## monoclinic P2W
PET-OMAD-S (machine-learned potential) results
volume: 14.5 Å³/atom
measured: volume = 14.60 Å³/atom (diffraction)

## Mg4CuGa (I422)
HSE03 results
volume: 19.4 Å³/atom

## B2CoFe (#38)
r2SCAN results
volume: 7.8 Å³/atom

## Ag5Sn (#155)
HSE06 results
volume: 18.6 Å³/atom

## ReSSe (#12)
r²SCAN+rVV10 results
volume: 18.5 Å³/atom

## Mg3MoP4 (#31)
HSE06 results
volume: 23.6 Å³/atom

## O7Sb2Zn2 (#12)
r2SCAN results
volume: 14.2 Å³/atom

## InAl2P3 (Imm2), at 2 GPa
PET-OMAD-S (machine-learned potential) results
volume: 21.4 Å³/atom

## S3Zr (#11)
HSE06+D3(BJ) results
volume: 19.7 Å³/atom

## Lu2Ni3Ru (#166), -3.6% (10-10) biaxial strain
PBEsol results
volume: 14.2 Å³/atom

## AgAuPtY (#119), +0.5% strain applied along the [001] axis
r2SCAN results
volume: 18.8 Å³/atom

## SrGe2S3 (P-3m1)
r2SCAN results
volume: 22.5 Å³/atom